First-principles data

compound	symmetry	case	measured	theory	remark	result
TiRuIrIn	R-3m, No. 166	-	-	DFT-r2SCAN	-	volume 15.5 Å³/atom
rubidium hexabromostannate	P-3m1, No. 164	-	-	DD-r2SCANH with spin-orbit coupling	-	excess of the smallest direct bandgap over the fundamental bandgap at the DD-r2SCANH level 0.05 eV
Ca₄SbBr₅	Immm, No. 71	-	-	r2SCAN+rVV10	-	net magnetic moment μ 0.00 μB per atom
copper tungsten selenide	Pma2, No. 28	-	-	DFT-HSE06	-	calculated energy gap 1.60 eV
cadmium chloride	R-3m, No. 166	-	-	DD-RSH-CAM with spin-orbit coupling	-	calculated energy by which the lowest direct gap exceeds the band gap with the DD-RSH-CAM functional 0.15 eV
tellurium tetrachloride	P4₁2₁2, No. 92	-	-	r2SCAN+rVV10	-	calculated energy gap 2.26 eV
Cd₄AsSe₂Cl	Pm, No. 6	-	-	r2SCAN+rVV10	-	volume 28.6 Å³/atom
NaAg₂CoF₆	Fm-3m, No. 225	temperature: 300	-	PET-OMat, anharmonic (SCPH), static frequency at 300 K (on a structure that the potential relaxed and DFT didn't)	-	static ω(Γ) of the lowest optical branch at room temperature (SCPH, MLIP) -53 1/cm
NaGaOSe	Pmc21	-	-	the Bethe-Salpeter equation (on r2SCAN's bands)	-	total oscillator strength f_tot of the first bright exciton 1.48 per nm³; singlet–triplet exchange splitting of the lowest exciton 50.9 meV; first bright exciton's oscillator strength in its most strongly absorbed polarisation 4.4 per nm³; BSE binding energy of the lowest singlet exciton 0.255 eV; energy offset ΔE of the lowest optically bright exciton from the lowest singlet state 0.000 meV; splitting between the lowest singlet and the first non-dark singlet 0.000 meV
K₂TeI₂Cl₄	Pnnm, No. 58	-	-	r2SCAN+rVV10	-	volume 37.4 Å³/atom
MgCdGeSe₄	Pnma, No. 62	gap: G0W0, wavelength: 589, thickness: 500	-	DFT-r2SCAN	-	calculated Kane energy parameter of the lowest vertical band-to-band transition 0.00 eV
RhAsO	Pca2₁, No. 29	-	-	DFT-HSE06	-	calculated minimum vertical gap between the valence and conduction bands 2.51 eV
hafnium tetrafluoride	P4₂/m, No. 84	-	-	DFT-r2SCAN	without LO-TO splitting	highest phonon wavenumber at q = 0 (without LO–TO splitting) 643 1/cm
SrPtIr₂O₆	Cmmm, No. 65	-	-	DFT-r2SCAN	-	net magnetic moment μ 0.00 μB per atom
Cs2MgI2Br2	I4/mmm	-	-	r2SCAN+rVV10	-	E_f -1.77 eV/atom
CsGa₂F₇	P4/mmm, No. 123	-	-	DFT-HSE06	-	calculated minimum vertical gap between the valence and conduction bands 7.65 eV
KGaSnO₄	Pmmn, No. 59	temperature: 300	-	DFT-r2SCAN	-	lattice thermal conductivity along the most conductive direction at room temperature (BTE, r2SCAN) 6.26 W m⁻¹ K⁻¹; average LTC at room temperature excluding isotope scattering, from r2SCAN Boltzmann transport calculations 4.74 W m⁻¹ K⁻¹; four-phonon scattering rate of heat-carrying phonons normalized to their total rate at room temperature (Boltzmann equation, r2SCAN functional) 7 %; phonon mean-free-path at a normalised accumulated thermal conductivity of 0.5 at room temperature (Peierls–Boltzmann equation, r²SCAN) 19.9 nm
Sr₃Sc₂O₅I₂	I4/mmm, No. 139	-	-	r2SCAN+rVV10	-	volume 19.6 Å³/atom
Li₂RaBi₂	P4/nmm, No. 129	-	-	r2SCAN+rVV10, from the optical spectrum	-	intraband plasma energy ħω_p 4.24 eV
BaGa2Te4	Cccm	temperature: 300, grain: 50	-	Boltzmann equation in PET-MAD, on a structure that the potential relaxed and DFT didn't	-	directionally averaged lattice contribution to the thermal conductivity at room temperature (MLFF + BTE) 1.56 W m⁻¹ K⁻¹; κ_L along the highest-κ_L direction (BTE, MLIP, 300 K) 2.28 W m⁻¹ K⁻¹; lowest directional lattice thermal conductivity at room temperature from the Boltzmann transport equation with a machine-learning interatomic potential 1.12 W m⁻¹ K⁻¹; max-to-min anisotropy ratio of the phonon thermal conductivity at room temperature from BTE calculations with a machine-learned force field 2.04; orientation-averaged phonon thermal conductivity at room temperature excluding phonon-isotope scattering (BTE with MLIP force constants) 1.58 W m⁻¹ K⁻¹; mean ratio of phonon linewidth to phonon frequency at room temperature from the Boltzmann equation with MLIP force constants 1.5 %
NbO2F	P-6m2	-	-	r2SCAN, of the electrons alone	-	optical index n 1.969; birefringence magnitude 0.465
YI3	R-3	-	volume 42.23 Å³/atom (293 K, diffraction)	HSE06+D3	-	volume 39.7 Å³/atom
Sc₃Ni₁₅Rh₅P₆	R3m, No. 160	-	-	r2SCAN, from the Fermi surface	-	⟨ω_p⟩ 1.68 eV
Y₂BP₇O₂₂	R3c, No. 161	-	-	a learned potential, harmonic, on a structure that the potential relaxed and DFT didn't	-	minimum optical mode frequency at Γ from a machine-learning force field (MLFF, imaginary modes negative) 41 1/cm; ω_max(Γ) (MLIP, no LO-TO splitting) 1346 1/cm; lowest cell-doubling zone-boundary phonon frequency (MLIP, imaginary modes shown as negative) 25 1/cm; largest imaginary phonon frequency from a machine-learning potential (given as negative, 0 if none) 0 1/cm; MLIP maximum phonon frequency 1351 1/cm; average phonon frequency from a machine-learning interatomic potential 555 1/cm